With PET-MAD-S 1.6 (machine-learned potential), we obtain for Sn2Si2Ge3C (space group Cm, no. 8) a volume per atom of 21 Å³/atom.
Calculations on CsCl-type PdCu with MACE-MPA-0 (machine-learned potential) yield a volume per atom of 14 Å³/atom. In the lab, it shows a volume of 13.34 Å³/atom (diffraction).
With DFT (r2SCAN), we obtain for TiNbRu2 (space group Fm-3m, no. 225) a volume per atom of 15 Å³/atom.
With DFT (r2SCAN), we obtain for L12 PdAu3 (space group Pm-3m, no. 221) a volume per atom of 17 Å³/atom.
With PET-OMat-S (machine-learned potential), we obtain for BaFe2PAs (space group I4mm, no. 107) a volume per atom of 19 Å³/atom.
With rigid-ion Morse (force field), we obtain for ZrSnO4 (space group P21/c) a volume per atom of 11 Å³/atom.
Calculations on TiNbO4 (space group Cmmm, no. 65) with CHGNet 0.3.0 (machine-learned potential) yield a volume per atom of 11 Å³/atom.
Calculations on ordered In0.8Ga0.2P0.2As0.8 (space group I-4m2, no. 119) with DFT (PBEsol) yield a volume per atom of 27 Å³/atom.
With DFT (r2SCAN), we obtain for ScInN2 (space group R-3m) a volume per atom of 12 Å³/atom.
With DFT (r2SCAN), we obtain for SrMgSe2 (space group P4/mmm, no. 123) a volume per atom of 26 Å³/atom.
Calculations on Mg3ZnSn2O8 (space group R-3m) with r2SCAN+D3(BJ)-ATM yield a volume per atom of 11 Å³/atom.
Calculations on Hf2ZrSSe5 (space group Cm, no. 8) with rev-vdW-DF2 yield a volume per atom of 25 Å³/atom.
With SevenNet-0 (machine-learned potential), we obtain for Al2B2AsP2Sb (space group P1, no. 1) a volume per atom of 18 Å³/atom.
With DFT (r2SCAN), we obtain for Ta2W4C5N (space group Cm, no. 8) a volume per atom of 11 Å³/atom.
Calculations on yttrium tantalate (YTaO4) (space group P21, no. 4) with MACE-MPA-0 (machine-learned potential) yield a volume per atom of 12 Å³/atom. As measured, YTaO4 (P2/c) has a volume of 12.22 Å³/atom (diffraction).
With DFT (PBE), we obtain for ordered Si0.25Ge0.75 (space group Cmcm, no. 63) a volume per atom of 23 Å³/atom.
With DFT (PBE), we obtain for InAlO3 (space group Imma, no. 74) a volume per atom of 10 Å³/atom.
Calculations on Cd2InGa3O8 (space group R-3m) with DFT (PBEsol) yield a volume per atom of 12 Å³/atom.
Calculations on fcc copper with DFT (r2SCAN) yield a volume per atom of 11 Å³/atom. In experiments on it, the volume is 11.83 Å³/atom (diffraction).
With SevenNet-0 (machine-learned potential), we obtain for Ba6Sr6Pb4S3O (space group Fmm2, no. 42) a volume per atom of 36 Å³/atom.
Calculations on HfNb3N4 (space group Imm2, no. 44) with DFT (PBE) yield a volume per atom of 11 Å³/atom.
Calculations on Co4GeSi3 (space group Pm) with DFT-LDA yield a volume per atom of 11 Å³/atom.
With DFT (PBE), we obtain for WRuIr2O8 (space group P2/m, no. 10) a volume per atom of 11 Å³/atom.
Calculations on ordered Sn0.25Ge0.25Si0.5O2 (space group C2, no. 5) with DFT (r2SCAN) yield a volume per atom of 15 Å³/atom.
With PET-MAD-S 1.6 (machine-learned potential), we obtain for Al3InGa2P2Sb4 (space group C2, no. 5) a volume per atom of 27 Å³/atom.
Calculations on MnP-type NiSi (space group Pnma) with PET-OMat-S (machine-learned potential) (remark: doubtful: it relaxed to a cell whose proportions differ from the given one's by over 8%) yield a volume per atom of 12 Å³/atom. Experimentally, it has a volume of 12.15 Å³/atom (diffraction).
With DFT (r2SCAN), we obtain for ScAlN2 (space group P4/mmm) a volume per atom of 10 Å³/atom.
With DFT (PBEsol), we obtain for ordered Sn0.25Si0.25Ge0.5 (space group I-42d, no. 122) a volume per atom of 25 Å³/atom.
With rigid-ion Morse (force field), we obtain for rock salt magnesium oxide a volume per atom of 10 Å³/atom. Experiment gives it a volume of 9.33 Å³/atom (diffraction).
Calculations on ZrTiGe2 (space group Amm2) with DFT (PBE) yield a volume per atom of 18 Å³/atom.
Calculations on Ni3Sn2Sb2 (space group C2/m, no. 12) with DFT (PBE) yield a volume per atom of 19 Å³/atom.
Calculations on YAlSc4N6 (space group Cm, no. 8) with DFT (r2SCAN) yield a volume per atom of 11 Å³/atom.